| compound | symmetry | case | functional | remark | result | lab value |
|---|---|---|---|---|---|---|
| CaMg2S3 | C2/m | - | DSH | - | calculated band gap 4.6 eV | - |
| ordered Hf0.5Zr1.5Pd | P4mm | at 4 GPa | MS-B86bl | - | volume 19 Å³ per atom | - |
| ordered Hg0.2Cd0.8S0.4Te0.6 | R3m | - | MACE-MPA-0 (machine-learned potential) | - | elastic constant C44 11.87 GPa; Poisson's ratio (Hill average) 0.339; longitudinal speed of sound in a polycrystal 3.188 km/s; transverse speed of sound in a polycrystal 1.574 km/s; elastic Debye temperature 164.9 K | - |
| Pd2Si | Fm-3m | - | DFT-PBEsol | - | volume 15 Å³ per atom | Pd2Si (P-62m): volume 13.94 Å³/atom (diffraction) |
| CrB4 | Immm | -0.8% biaxial strain in the (001) plane | DFT-r2SCAN | - | volume 7 Å³ per atom | unstrained CrB4 (Immm): volume 7.45 Å³/atom (diffraction) |
| AgRhCuSi | F-43m | - | DFT-PBEsol | - | energy of formation -0.1 eV per atom | - |
| CsZnAs | P6_3/mmc | - | DFT-PBEsol | - | elastic Debye temperature 224.1 K | - |
| W2RuNi | Pmm2 | +2% uniaxial strain along [001], other dimensions held | DFT-PBEsol | - | lowest optical phonon at the zone centre (negative if imaginary) 77.81 cm⁻¹ | - |
| H-phase Ti2AlN | - | - | DFT-r2SCAN | without LO-TO splitting | top optical phonon 600 cm⁻¹ | - |
| Ag2Pd2SnSb | P4mm | - | DFT-PBEsol | - | lowest optical phonon at the zone centre (negative if imaginary) 53.05 cm⁻¹ | - |
| ordered ZnS0.4Se0.2Te0.4 | R3m | - | DFT-HSE06 | - | lowest optical phonon at the zone centre (negative if imaginary) 35.00 cm⁻¹ | - |
| ScNi5Al4 | P4/mmm | - | DFT-PBEsol | - | bulk modulus 158 GPa | - |
| Ta4NbW | C2/m | +1.6% biaxial strain in the (010) plane, other dimensions held | DFT-PBEsol | - | lowest optical phonon at the zone centre (negative if imaginary) 103.5 cm⁻¹ | - |
| Ba3PtO4 | I4/mmm | +1% biaxial strain in the (001) plane | DFT-HSE06 | - | calculated band gap 3.1 eV | - |
| AgBSSe | I2_12_12_1 | - | DFT-r2SCAN | - | density 5.437 g/cm³; mean distance to the nearest neighbour 2.141 Å; lattice constant a 5.450 Å; lattice constant b 5.849 Å; lattice constant c 8.803 Å; mean distance from Ag to its 4 nearest neighbours 2.619 Å | - |
| Si2Te | Cmcm | at 8 GPa | rVV10 | - | volume 23 Å³ per atom | - |
| Ca2MgSe3 | Cc | - | DFT-PBEsol | - | static permittivity 7 | - |
| NiPtAl2 | I-4m2 | on the lattice of NiCuAl2 | r²SCAN+rVV10 | - | net moment 0.0 μB per atom | - |
| spinel CdIn2O4 | Fd-3m | +1.2% biaxial strain in the (111) plane | r²SCAN+rVV10 | - | energy relative to the unstrained cell 2.974 meV/atom; mean in-plane stress, positive in tension 2.855 GPa | - |
| Ga3AlP3N | Pmm2 | - | DFT-HSE06 | - | lowest optical phonon at the zone centre (negative if imaginary) 99.31 cm⁻¹ | - |
| ZrSn2S3Se3 | P3m1 | -1% biaxial strain in the (0001) plane | r²SCAN+D3(BJ) | - | lowest optical phonon at the zone centre (negative if imaginary) 19.28 cm⁻¹ | - |
| YHfB4 | P6/mmm | - | PET-OMat-S (machine-learned potential) | - | elastic constant C44 208.7 GPa; Poisson's ratio (Hill average) 0.122; longitudinal speed of sound in a polycrystal 7.659 km/s; transverse speed of sound in a polycrystal 5.026 km/s; elastic Debye temperature 738.7 K | - |
| CsSbO2 | C2/c | - | DFT-PBEsol | - | energy of formation -1.6 eV per atom | - |
| Sc2HfInC | P4/mmm | - | DFT-HSE06 | - | bulk modulus 121 GPa | - |